[r2SCAN+U] LiVO₂ in I4₁/amd, #141: mean atomic volume = 9 Å^3/atom
[r2SCAN] Li₂MgCl₄ in Cmmm, #65: density = 2.19 g/cm3, signed distance to the hull of all other phases (positive above) = -1 meV/atom, cohesive energy (E_coh) = 3.55 eV per atom
[r2SCAN] Hg₂WTe₂O₈ in P1̄, #2: calculated min. direct gap = 3.27 eV, calculated band-gap energy (incl. SOC) = 3.21 eV
[r2SCAN, of the electrons alone, at long wavelengths] Ca₂SnGeTe₄ in Cm, #8: refraction index = 3.710, birefringence Δn = 0.711
[r2SCAN+rVV10] Y₃CI₃ in P2₁/m, #11: ΔHf = -1.2 eV per atom
[r2SCAN+rVV10 with independent particles and r2SCAN+rVV10's gap, at 589 nm] InGaTe5 in I-4, gap: own, wavelength: 589, thickness: 500: n at 589 nm = 5.74, Δn(589 nm) = 2.377
[r2SCAN, with a core hole] SrCu₂Si₂ in I4/mmm, #139, element: Cu: average Cu 2p3/2 binding energy (core-hole method) = 933.25 eV, span of 2p3/2 XPS binding energies over all copper sites = 0.00 eV
[r2SCAN] RbNaNb2O6 in R3: ε∞ = 4.88
[r2SCAN] CaMg₃SiN₄ in I4₁/a, #88: mean atomic volume = 12 Å^3/atom [experiment: volume 12.18 Å³/atom (293 K, diffraction)]
[r2SCAN, of the electrons alone, at long wavelengths] SrLa₂Ta₂N₆ in I4/mmm, #139: refraction index = 3.025, birefringence Δn = 0.530
[evGW0] LiGe₂N₃ in Cmc2₁, #36: calculated band gap = 5.0 eV [experiment: band gap 4.16 eV]
[HSE06] CaPtO₃ in Cmcm, #63: calculated min. direct gap = 3.21 eV
[r2SCAN] AcPdSn in P-6m2: mean atomic volume = 28 Å^3/atom
[r2SCAN+rVV10] Rb₂LiVO₄ in Cc, #9: density = 3.79 g/cm3, signed distance to the hull of all other phases (positive above) = 25 meV/atom, cohesive energy (E_coh) = 4.90 eV per atom
[r2SCAN] Ti₃Ni₁₆Ru₄P₆ in R3m, #160: spin polarization of the current (negative for minority spin) = 0.0 %, minimum plasma energy ħω_p over all directions = 0.79 eV, largest principal plasma frequency = 0.98 eV, resistivity–mean free path product = 64.0 10⁻¹⁶ Ω m², best-axis resistivity scaling figure of merit ρ0 × λ = 57.3 10⁻¹⁶ Ω m², resistivity–mean free path product along the least favorable axis = 83.6 10⁻¹⁶ Ω m²
[r2SCAN] NaBa4Zn2Ga3Bi in P-6m2: mean atomic volume = 30 Å^3/atom
[HSE06] Ba2CrS2Br2 in I4/mmm: calculated min. direct gap = 2.71 eV
[r2SCAN+rVV10] Rb₂TeS₄ in C2/m, #12: net spin moment = 0.0 μB/atom
[r2SCAN+rVV10, from the Fermi surface] BaMo₂As₂ in Cm, #8: ⟨ωp⟩ = 1.37 eV
[HSE06 with spin-orbit coupling] PbBeSiO₄ in Cc, #9: bandgap calculated using HSE06 with SOC = 5.02 eV, valence-band-edge spin splitting calculated with HSE06 = 14 meV, HSE06 spin splitting at the conduction band minimum = 47 meV, valley splitting at the valence band maximum (HSE06) = 14 meV, difference between the minimum direct gap and the fundamental gap (HSE06+SOC) = 0.04 eV
[r2SCAN] YCo₃O₆ in C2/m, #12: density = 5.60 g/cm3, signed distance to the hull of all other phases (positive above) = 5 meV/atom, cohesive energy (E_coh) = 5.50 eV per atom
[HSE06] CaZn4O5 in I-4: calculated band gap = 3.1 eV
[HSE06] BaO in P6₃/mmc, #194: mean atomic volume = 25 Å^3/atom
[r2SCAN+rVV10] Li2PdH4 in Cmce: density = 3.29 g/cm3, signed distance to the hull of all other phases (positive above) = 14 meV/atom, cohesive energy (E_coh) = 2.78 eV per atom
[r2SCAN] Li₅HgBi in R3m, #160, wavelength: 555, thickness: 10: lowest plasma energy ħω_p over all polarisations = 2.36 eV, intermediate-to-maximum principal plasma frequency ratio = 1, reflectance R at λ = 555 nm = 37 %, −ε′/ε″ (555 nm) = 0.00, CIE 1976 lightness (L*) = 68, a* value = 8
[r2SCAN] Mg₂NF in Pmma, #51 (remark: without LO-TO splitting): highest phonon wavenumber at q = 0 (without LO–TO splitting) = 640 cm⁻¹
[PBEsol] TiO₂ in C2/m, #12: mean atomic volume = 11 Å^3/atom [experiment: TiO2 (P42/mnm): volume 10.41 Å³/atom (diffraction)]
[DD-r2SCANH with spin-orbit coupling] LaSi₃N₅ in P2₁2₁2₁, #19: calculated band gap = 5.4 eV [experiment: optical gap 4.5 eV (as the onset of absorption, at an unstated temperature, by diffuse reflectance)]
[r2SCAN] Ca₂La₂Sb₃ in I2₁3, #199: net spin moment = 0.1 μB/atom
[r2SCAN+rVV10] Ba₂SrCl₆ in I4/mmm, #139: net spin moment = 0.0 μB/atom
[isotropic Eliashberg theory in PBEsol] Heusler Au₂ZrIn: superconducting transition temperature from isotropic Eliashberg theory = 0.5 K
[PBEsol, for the best-conducting or the mean polarisation] BaBi₂Sb in P4/mmm, #123, wavelength: 532, thickness: 10: lowest plasmon energy ħω_p (highest-conductivity or averaged polarization) = 10.76 eV